According to r²SCAN, Zn2Ag3Y (space group P63/mmc, no. 194) has an average Bader volume of Y of 16.2 Å^3, an average Bader volume of Ag of 20.5 Å^3 and an average Bader volume of Zn of 17.1 Å^3.
According to r²SCAN, PtCa2Ge3 (space group P6/mmm, no. 191) has a real part ε_1 of the complex permittivity for 633 nm light of 11 and an imaginary part of the relative permittivity at 633 nm of 14.
At the r2SCAN+rVV10 level, Pd2CoRb2S4 (space group Fmmm, no. 69) shows a theoretical E_g (direct) of 0.88 eV.
According to r2SCAN+rVV10, AgK5O2S (space group P4/mmm, no. 123) has a heat of formation of -1.1 eV per atom.
According to r²SCAN, Ga2Pd2Sr (space group P4/nmm, no. 129) has a ρλ along the worst axis of 30.0 ×10⁻¹⁶ Ω m².
According to r²SCAN, Al5Mo (space group R-3c, no. 167) has a principal EFG component V_zz at the Mo site of 5.10 ×10²¹ V/m², a Mo quadrupolar asymmetry parameter η_Q of 0.00, an absolute value of the nuclear quadrupole coupling constant of molybdenum of 2.71 MHz and a highest ν_NQR(Mo) of 0.814 MHz.
At the r2SCAN shifted to the HSE06 gap level, HfAg2S3 (space group C2/m, no. 12) shows a refractive index extrapolated to infinite wavelength of 2.85, a high-frequency dielectric constant of 8.14, a 589 nm refractive index of 3.23, a double refraction at long wavelengths of 0.041, a birefringence (λ = 589 nm) of 0.074 and a direct absorption onset at α = 1 μm⁻¹ of 2.27 eV.
At the r²SCAN level, OsTc4Ta5 (space group P4/mmm, no. 123) shows a free-carrier plasma frequency of 4.47 eV, an rms Fermi velocity ⟨v_F²⟩^(1/2) of 6.83 ×10⁵ m/s, a ρλ of 17.5 ×10⁻¹⁶ Ω m², a lowest Drude plasma frequency of 3.71 eV, a maximum Drude plasma frequency of 4.81 eV and a ρλ product along the best axis of 15.0 ×10⁻¹⁶ Ω m².
At the r²SCAN level, MoPrO4Br (space group P-1, no. 2) shows an elastic stiffness constant C11 of 110 GPa, an elastic stiffness constant C12 of 27.4 GPa, an elastic stiffness constant C13 of 41.6 GPa, an elastic stiffness constant C22 of 127 GPa, an elastic stiffness constant C23 of 20.6 GPa and an elastic stiffness constant C33 of 103 GPa.
According to r²SCAN, La2Bi2O7 (space group P21) has an electron effective mass along the a axis of 1.0 m_e, an electron effective mass m_e* along the b direction of 1.8 m_e and a m_e* (⊥ ab) of 11 m_e.
At the r²SCAN level, Zr5AlSb2 (space group I4/mcm) shows an average interband contribution to Im(ε) in the 800–2500 nm range of 38.
At the r2SCAN+rVV10 level, C4H12Cl4N2Pt (space group Cmce) shows an atomic volume of 11 Å^3/atom. As measured, it has a volume of 11.59 Å³/atom (173 K, diffraction).
At the r²SCAN level, SnRhNb6 (space group Pm-3, no. 200) shows an average Bader volume of Nb of 16.5 Å^3, an average Bader volume of Rh of 21.3 Å^3 and an average Bader volume of Sn of 22.0 Å^3.
According to r2SCAN+rVV10 shifted to the HSE06 gap, AuHgKSe2 (space group P2/c, no. 13) has a n (λ = 589 nm, E at 27° to a) of 2.69, a refractive index n_b at 589 nm of 2.69 and a refractive index at 43° from [001] at a wavelength of 589 nm of 3.00.
According to r²SCAN, CrScY2S6 (space group P21/c, no. 14) has a bulk modulus of 86 GPa.
At the r²SCAN level, Ti6C3O2N (space group C2/m, no. 12) shows a heat of formation of -1.8 eV per atom.
According to r²SCAN, Zr5Si3Bi (space group P63/mcm, no. 193) has a volume-specific absorption cross-section σ_abs/V of a small sphere in H₂O (400–700 nm) of 12 μm²/μm³ and a volume-specific absorption cross-section σ_abs/V of a small sphere in H₂O (700–1350 nm) of 4.3 μm²/μm³.
According to r2SCAN+U shifted to the HSE06 gap, Cu3Cr4(PO4)6 (space group P-1) has a refractive index extrapolated to infinite wavelength of 1.84, a high-frequency dielectric constant of 3.37, a 589 nm refractive index of 1.88, a double refraction at long wavelengths of 0.099, a birefringence (λ = 589 nm) of 0.132 and an Abbe number (ν_d) of 20.
At the r²SCAN level, CuRhNi2 (space group Pmmm, no. 47) shows a heat of formation of 0.0 eV per atom.
According to r2SCAN shifted to the HSE06 gap, Ca2P2S6 (space group P21/c, no. 14) has a direct absorption onset at α = 1 μm⁻¹ of 4.35 eV, a theoretical blueshift of the absorption onset from the bandgap of 0.13 eV, a direct absorption onset at α = 10 μm⁻¹ of 4.50 eV, a direct-transition absorption coefficient α(589 nm) of 0.00 per μm and a maximum theoretical PV efficiency for a 0.5-micrometer-thick absorber (direct absorption only) of 0.0 %.
At the r²SCAN level, Al7Ir4Ca3 (space group C2/m, no. 12) shows a width of the hyperbolic region of 0.00 eV and an average interband contribution to Im(ε) in the 800–2500 nm range of 43.
According to r²SCAN, Rh2GaBa5O11 (space group Pnma, no. 62) has a b-axis hole effective mass of 5.2 m_e, a hole mass along the a-axis of 10 m_e and a m_h* (∥ c) of 12 m_e.
According to r2SCAN shifted to the HSE06 gap, Ge7Si25 (space group P1, no. 1) has a n(589 nm, E nearly ⊥ ac) of 3.88, a n (λ = 589 nm, E at 10° to a) of 3.89 and a refractive index at 589 nm approximately along c* of 3.90.
According to r2SCAN+rVV10, Bi2Ta3Se6 (space group P63/mcm) has a N_6s(E_F) of Bi in states/(eV·Bi atom) of 0.008, a N_6p(E_F) of Bi in states/(eV·Bi atom) of 0.12, a N_5d(E_F) of Ta in states/(eV·Ta atom) of 0.90 and a N_4p(E_F) of Se in states/(eV·Se atom) of 0.11.